{"formula": "OSr3Te2", "sg": "P-3m1", "xc": "GGA-PBEsol", "mean atomic volume [A^3/atom]": 28.7}
{"formula": "BClSe", "sg": "Amm2", "case": "+2% uniaxial strain along [010], other dimensions held", "xc": "r2SCAN+rVV10", "strain-induced change in total energy [meV/atom]": 0.355, "uniaxial stress (tension positive) [GPa]": 0.302}
{"formula": "Ag8BC3", "sg": "Pm-3m", "xc": "mBEEF", "E_f [eV atom⁻¹]": 1.34}
{"formula": "GaSc4N5 (gallium scandium nitride)", "sg": "I-4", "xc": "PET-MAD-S 1.6 (machine-learned potential)", "mean atomic volume [A^3/atom]": 13.8}
{"formula": "Mg2Se4TeZn3", "sg": "Imm2", "xc": "GGA-PBEsol", "lowest optical phonon frequency at Γ (imaginary shown as negative) [cm⁻¹]": 41.11}
{"formula": "HfAgCu", "sg": "P4/nmm", "xc": "GGA-PBEsol", "direction-averaged Drude plasma frequency [eV]": 3.052, "in-plane Drude plasma frequency [eV]": 3.426, "c-axis Drude plasma frequency [eV]": 2.115, "directionally averaged resistivity–mean free path product [10⁻¹⁶ Ω m²]": 21.29, "basal-plane ρλ [10⁻¹⁶ Ω m²]": 16.35, "out-of-plane (c-axis) ρλ product [10⁻¹⁶ Ω m²]": 53.72}
{"formula": "GeSi4Sn3", "sg": "Cmm2", "xc": "HSE06", "remark": "without LO-TO splitting", "highest-frequency Γ mode without LO–TO splitting [cm⁻¹]": 439}
{"formula": "AlInNa2S2Se2", "sg": "C2", "xc": "LDA", "mean atomic volume [A^3/atom]": 24.9}
{"formula": "Rb2ScInBr6 (rubidium scandium indium bromide)", "sg": "R-3", "xc": "HSE06", "calculated band-gap energy [eV]": 3.34}
{"formula": "antiperovskite Ca3NBi", "sg": "Pm-3m", "case": "at 2 GPa", "experiment": "Ca3NBi (Pm-3m) at ambient pressure: volume = 23.36 Å³/atom (diffraction)", "xc": "r2SCAN+rVV10", "mean atomic volume [A^3/atom]": 22.5}
{"formula": "BeAlSiPN2", "sg": "Cc", "xc": "GGA-PBEsol", "⟨ε∞⟩": 7.345, "directionally averaged long-wavelength refractive index": 2.710}
{"formula": "AsIPb2", "sg": "R-3m", "xc": "GGA-PBEsol", "K0 [GPa]": 39}